When LiBaGaAl$_{2}$N$_{4}$ (P4$_{2}$/m) is calculated with r2SCAN+rVV10, the compression modulus is 137 GPa.

When Sc$_{2}$W$_{3}$O$_{12}$ (Pbcn) is calculated with r²SCAN, the volume per atom is 18.4 Å^3/atom. Measurements on it find a volume of 18.19 Å³/atom (150 K, diffraction).

We ran r²SCAN on V$_{3}$Mn$_{4}$Al (Pmmm) and found that its volume per atom is 13.6 Å^3/atom.

We ran r²SCAN on La12Cu11AuO36 (P-1) and found that its largest atom-resolved magnetic moment is 0.72 μ_B, its magnetization is 0.00 T and its magnitude of the spin polarisation of the Fermi-level density of states is 57 %.